Q: What does LDA give for the (112̄0) surface of Y₄CdAs₄S [R3m] (slab thickness = 6.8 Å)?
A: The electron affinity is 3.42 eV.

Measurements on Na3Bi (P63/mmc) find a band gap of 0.3 eV (film, 2 layers, 5 K, scanning tunnelling spectroscopy).
Task: estimate the PBEsol result for the (0001) surface of hexagonal Na₃Bi [P6₃/mmc] (slab thickness = 19.3 Å) (remark: doubtful: the gap is so narrow that the bands may be crossed or inverted).
Answer: calculated smallest direct gap 0.030 eV

Q: What does LDA give for Cl incorporated on the C sublattice (ClC) in Zr₅C₂N₃ [R3̄m] (1 in every 8 substituted)?
A: The density of states within about 0.4 eV of the Fermi level is 0.290 states/eV per atom.

Q: What does r²SCAN+D3(BJ) give for a sheet of Sn2Pt2S7Se [Cm] (1 layer)?
A: The formation energy is -0.48 eV/atom.

Task: estimate the PET-OMat-S (machine-learned potential) result for In substituting for Zr in HfZrS4 [P21/m] (1 in 4).
Answer: substitution energy 4.46 eV

Task: estimate the HSE06@PBE result for a freestanding sheet of ordered Sn₀.₅Ge₀.₅SSe [Pm] (thickness of 2 layers).
Answer: calculated smallest direct gap 0.917 eV

Q: What does PBE give for Al incorporated on the Ge sublattice (AlGe) in Si₂GeO₆ [C2] (1 in every 4 substituted)?
A: The lattice constant a is 8.901 Å, the lattice constant b is 5.015 Å, the lattice constant c is 5.585 Å, the mean distance from the doped site to its 4 nearest neighbours is 1.754 Å and the change in volume per atom is 1.635 %.

Q: What does PBE give for Bi substituting for Ge in pyrochlore Y2Ge2O7 [Fd-3m] (1 in 8)?
A: The substitution energy is 3.53 eV.

Experiment gives AlN (wurtzite, P63mc) an electron affinity of 1.9 eV (298 K).
Task: estimate the PBEsol result for the (110) surface of AlN [F-43m] (13.9 Å film).
Answer: electron affinity 3.04 eV

Task: estimate the PBE result for a neutral Fe vacancy (next to 4 B, 4 Co and 7 Fe) in Fe3CoB2 [Fmm2] (36-atom cell).
Answer: density of states within about 0.4 eV of the Fermi level 0.791 states/eV per atom, spin polarisation near the Fermi level -22.82 %, net spin moment of the cell 37.1 μB and largest spin moment on one atom 2.208 μB

Task: estimate the LDA result for the (111) surface of vacancy-ordered double perovskite Rb₂TiCl₆ (slab thickness = 5.7 Å).
Answer: ionization potential 6.95 eV

Q: What does RPBE give for Cd₂HgS₂Se [P3m1] (remark: doubtful: it includes the strain energy of another functional's geometry)?
A: The formation energy is -0.53 eV/atom.

Q: What does PBE give for ordered Ta₀.₈Nb₀.₂C [C2/m]?
A: The volume is 11.2 Å³/atom.

When LaFeO3 (Pnma) is measured, the bulk modulus is 172 GPa (high-pressure diffraction).
Q: What does MACE-MPA-0 (machine-learned potential) give for LaFeO₃ [Pm3̄m]?
A: The bulk modulus is 172 GPa.

Task: estimate the HSE06@PBE result for the (112̄0) surface of ordered Mg₀.₅Cd₀.₅S [R3m] (slab thickness = 6.1 Å).
Answer: ionization potential 6.76 eV

Task: estimate the PBEsol result for ordered ZnS₀.₂₅Se₀.₅Te₀.₂₅ [Pmm2].
Answer: lattice constant a 4.025 Å, lattice constant b 4.028 Å and lattice constant c 11.31 Å